Simulation summary

LiMg23MnMo7N32 [Cm] was studied in r²SCANh, where its calculated band gap including spin-orbit coupling equals 2.26 eV, its volumetric mass density equals 3.59 g/cm³ and its energy above the lowest-energy combination of other phases equals 49 meV/atom.
The (112) surface of PtAlSi [P42/mmc] was studied in DFT (r2SCAN), where its surface energy per unit area equals 1.52 J m-2.
Within r²SCAN+rVV10, Cd$_{4}$Te$_{2}$SeS [R3m] is found to have a modulus of rigidity (G) of 14 GPa and a Young's modulus of 39 GPa.
Within DFT (r2SCAN), CdEr$_{2}$S$_{4}$ spinel is found to have an average volume per atom of 24.7 Å³/atom. As measured, CdEr2S4 (Fd-3m) has a volume of 24.42 Å³/atom (diffraction).
Ga$_{3}$Pt$_{3}$Y$_{2}$ [Im$\bar{3}$m] was studied in DFT (r2SCAN), where its calculated VBM–CBM gap equals 0.00 eV.
Co$_{2}$Mg$_{7}$O$_{9}$ [I4/mmm] was studied in r²SCAN+U, where its volumetric mass density equals 4.25 g/cm³ and its energy above the lowest-energy combination of other phases equals 2 meV/atom.
The (112) surface plane of Cu$_{3}$AsTe$_{4}$ [I$\bar{4}$2m] (slab: large) was studied in BEEF-vdW, on RPBE's structures, where its adsorption energy ΔE_H calculated with the BEEF-vdW functional equals -0.09 eV, its adsorption energy ΔE$_{ads}$ of CO calculated with the BEEF-vdW functional equals -0.62 eV and its ΔΔE_ads(H − CO) from DFT with BEEF-vdW equals 0.53 eV.
Within DFT (r2SCAN), the (10$\bar{1}$0) surface plane of AlInAg$_{2}$O$_{4}$ [P$\bar{3}$m1] is found to have an IP of 5.51 eV.
Sn$_{3}$TlHf$_{35}$GeC$_{28}$Sb$_{10}$ [R3] was studied in DFT (r2SCAN), where its formation energy per atom equals -0.88 eV per atom.
HfBa$_{2}$O$_{4}$ [I4/mmm] was studied in DFT-PBEsol, where its volumetric mass density equals 7.49 g/cm³ and its energy above the lowest-energy combination of other phases equals -10 meV/atom.
Within DFT (r2SCAN), Ca2C3 [Pa-3] is found to have a bulk elastic modulus of 66 GPa. In the lab, Ca2C3 (monoclinic C2/m) shows a bulk modulus of 84 GPa (synchrotron powder XRD on decompression).
Within DFT (r2SCAN), the (21$\bar{3}$0) surface plane of w-boron nitride [P6$_{3}$mc] is found to have a surface energy per unit area of 2.34 J m-2.
Within r²SCAN+rVV10, a (100)-oriented surface of cubic Al₄BiSb₃ [P4̄3m, no. 215] is found to have a surface energy per unit area of 0.92 J m-2.
lutetium(III) telluride (Lu$_{2}$Te$_{3}$) [C2/m] was studied in r²SCAN+D4, where its formation energy per atom equals -1.50 eV per atom.
Within r²SCAN+rVV10, tetragonal HgAl₂SiAs₄ [I4̄, no. 82] is found to have a calculated VBM–CBM gap of 1.12 eV.
Within hybrid DFT (HSE06), KSrPO4 [Pnma] is found to have a calculated E$_{g}$^dir of 7.10 eV and a calculated band gap including spin-orbit coupling of 7.10 eV.